Computed values

Crystal; Symmetry; expt.; Method; Remark; Result
β-PbO2; -; volume = 13.88 Å³/atom (diffraction); r²SCAN+rVV10; -; volume 14.0 Å³/atom
GdZnCl5; P4/n; -; r2SCAN; -; "density 3.47 g/cm³; energy above competing phases 31 meV/atom; cohesive energy 3.76 eV/atom"
K2NaTiF6; Immm; -; r²SCAN+U; the magnetic order is undecided; net moment 0.10 μB/atom
Cs2P2S6; Immm; -; r2SCAN; -; energy of formation -0.85 eV/atom